* W2S3Se, 2D sheet: HSE06@PBE calculated bandgap 2.45 eV
* rhombohedral LaAlO3 (R-3c), +3% biaxial strain in the (11-20) plane: TPSS effective mass of electrons 0.53 m0
* InAuS3 (Cc): DFT-PBEsol (remark: doubtful) hole effective mass (harmonic mean over directions) 1.413 m0
* Ti2RuFeO6 (R3): DFT-PBEsol mass density 6.051 g/cm³, average nearest-neighbour interatomic distance 1.934 angstrom, unit-cell edge length a 4.781 angstrom, lattice constant c 14.50 angstrom, average nearest-neighbor distance at the 6-coordinate Ti site 1.994 angstrom
* ZnSiN2 (R3m), at 5 GPa: MS2 effective mass of electrons 0.24 m0
* SnSSe, 2D sheet: DFT-PBE (remark: doubtful) conduction band minimum below the vacuum level 5.45 eV
* Fe2CoNi5 (Pmmm), -1.6% biaxial strain in the (100) plane: MEAM (force field) energy relative to the unstrained structure 5.216 meV atom⁻¹, average in-plane stress (tensile positive) -4.732 GPa
* ScCo4Si (P-6m2): MACE-MPA-0 (machine-learned potential) G_Hill 65.79 GPa, E_VRH 173.7 GPa, C11 236.2 GPa, C12 105.3 GPa, C13 125.3 GPa, C33 272.4 GPa
* GeSi2N4 (P21/m), -1% biaxial strain in the (010) plane: DFT-PBEsol calculated bandgap 3.74 eV
* As8Te9 (R-3m): PBE+D3(BJ) formation energy from the elements 0.00 eV/atom
* InGa3Al2P2As4 (P1), -1% uniaxial strain along [100]: DFT-PBEsol unit-cell edge length a 6.858 angstrom, length of lattice vector b 6.921 angstrom, lattice constant c 6.949 angstrom, mass density 4.537 g/cm³, average nearest-neighbour interatomic distance 2.405 angstrom, shortest As nearest-neighbour distance 2.428 angstrom
* HfMo2TiO8 (P2/m), +1% uniaxial strain along [001]: DFT-HSE06 calculated bandgap 0.00 eV
* rutile TiO2: GW (G₀W₀@PBE) calculated bandgap 3.15 eV; vs experiment: band gap 3.0 eV (rutile)
* ZrSe3 (P21/m): GFN1-xTB (tight binding) cell volume per atom 22.0 Å³/atom; vs experiment: volume 23.89 Å³/atom (diffraction)
* Sc2Al3BN6 (P3m1): revPBE effective mass of electrons 2.02 m0
* SmZnSi (P4/nmm): DFT-PBE cell volume per atom 21.0 Å³/atom